Calculated properties

compound	symmetry	system	expt.	theory	remark	result
BeZn6Se7	R3m	-	-	HSE	-	elastic-constant Debye temperature T<sub>D</sub> 290.9 K
SrScAgTe<sub>3</sub>	C2/m, #12	-	-	optPBE-vdW	-	hole effective mass (harmonic mean over directions) 0.278 m₀; ΔE (vs. P21/m phase) 45.98 meV/atom
MgS	P6<sub>3</sub>mc, #186	initialized in the P63mc phase	MgS (Fm-3m): volume 17.61 Å³/atom (diffraction)	r2SCAN+D4	-	atomic volume 22 Å³ per atom
V<sub>6</sub>SnPb	Pm-3, #200	at the lattice parameters of V<sub>6</sub>AlSn	-	HISS	-	calculated bandgap energy 0.0 eV
SnC	P6<sub>3</sub>mc, #186	-1.6% [11-20] uniaxial strain	-	r²SCAN	-	conduction-band effective mass 0.10 m₀
Fe<sub>6</sub>SnSi	P4/mmm, #123	spin-paired calculation	-	r2SCAN-L	-	atomic volume 11 Å³ per atom
Li5PTe	P4/mmm	-	-	MS2	-	formation energy -0.8 eV/atom
AuSbTe<sub>2</sub>	Cmmm, #65	-	-	vdW-DF3-opt1	doubtful	mean magnitude of the group velocity on the Fermi surface 8.783 10⁵ m/s
Sc<sub>3</sub>O	P6<sub>3</sub>/mcm, #193	-	-	HSE	-	density of states N(E) averaged over approximately E<sub>F</sub> ± 0.2 eV 0.602 states/eV per atom; modulus of rigidity (Hill average) 57.70 GPa; polycrystalline Young's modulus (Hill) 142.0 GPa; elastic modulus C<sub>11</sub> 156.8 GPa; elastic modulus C<sub>12</sub> 68.07 GPa; elastic modulus C<sub>13</sub> 32.70 GPa
Ag<sub>3</sub>CuAl<sub>4</sub>	Pmmm, #47	-	-	PET-OMat-S (machine-learned potential)	-	atomic volume 16 Å³ per atom
Mn<sub>2</sub>Co<sub>2</sub>Ni<sub>3</sub>	Cmmm, #65	-	-	r²SCAN	not the ground state	ρ 8.240 g/cm³; nearest-neighbor distance averaged over all atoms 2.402 angstrom; cell parameter a 3.757 angstrom; lattice parameter b 17.21 angstrom; unit-cell parameter c 2.517 angstrom; average of the 12 shortest interatomic distances from the Mn site 2.577 angstrom
Sc<sub>2</sub>S<sub>3</sub>	Fddd, #70	(001) plane strained biaxially by +2.4%, remaining dimensions unchanged	unstrained Sc2S3 (Fddd): band gap 2.8 eV	GGA-PBEsol	-	calculated smallest valence-to-conduction band gap at the same k-point 0.952 eV
K2PdS2	Pbam	-	-	LDA	-	formation energy -1.0 eV/atom
Ga<sub>5</sub>AlAs<sub>4</sub>Sb<sub>2</sub>	P3m1, #156	+2.4% (0001) biaxial strain	-	r²SCAN	-	calculated bandgap energy 0.0 eV
CdMnGe	P4/nmm	on the lattice of CdMnSi	-	HSEsol	doubtful	highest spin magnetic moment among all atomic sites 4.164 Bohr magnetons
W2S3Te	-	sheet	-	LDA (VWN)	-	hole effective mass (harmonic mean over directions) 3.038 m₀
Hf<sub>11</sub>Ru	Immm, #71	-3.6% (010) biaxial strain	-	MACE-MPA-0 (machine-learned potential)	-	ΔE vs. the undeformed cell 16.45 meV/atom; average of the two in-plane principal stresses (tension taken as positive) -3.160 GPa
VCu<sub>8</sub>	I4/mmm, #139	-	-	r2SCAN+D3(BJ)	not the ground state	calculated bandgap energy 0.0 eV
Hf<sub>2</sub>ZrSnO<sub>8</sub>	P-42m, #111	-	-	r²SCAN	-	atomic volume 11 Å³ per atom
cubic Ag<sub>3</sub>PO<sub>4</sub>	-	+2.25% (001) biaxial strain	-	HSE	-	calculated smallest valence-to-conduction band gap at the same k-point 1.872 eV; median ħω of optical transitions 10.50 eV; ΔE vs. the undeformed cell 3.594 meV/atom; average of the two in-plane principal stresses (tension taken as positive) 1.962 GPa
CO<sub>2</sub>	P6<sub>2</sub>22, #180	-	CO2 (cubic): refractive index 1.4 (at 589 nm, solid CO2)	G0W0+BSE	-	ground-state direct-exciton binding energy 1.253 eV; lowest bright exciton energy 8.485 eV; refractive index at 589 nm including excitonic effects 1.739
TaHf<sub>2</sub>Se<sub>6</sub>	C2/m, #12	-	-	GGA-PBEsol	-	density of states N(E) averaged over approximately E<sub>F</sub> ± 0.2 eV 0.315 states/eV per atom
TiPt2Al	Fm-3m	-	-	r²SCAN	-	density of states N(E) averaged over approximately E<sub>F</sub> ± 0.2 eV 0.748 states/eV per atom; mean magnitude of the group velocity on the Fermi surface 4.291 10⁵ m/s
SnPt<sub>3</sub>Te<sub>8</sub>	P2/m, #10	-3% (010) biaxial strain	-	r²SCAN	-	atomic volume 27 Å³ per atom